DFT results

DFT (r2SCAN) run on rhombohedral GdScCl6 (R-3) finished: volume per atom = 26.9 A^3/atom
DFT (r2SCAN) run on CaSO4 (I41/amd) finished: volume per atom = 12.4 A^3/atom; vs measured: CaSO4 (Cmcm): volume = 12.72 Å³/atom (diffraction)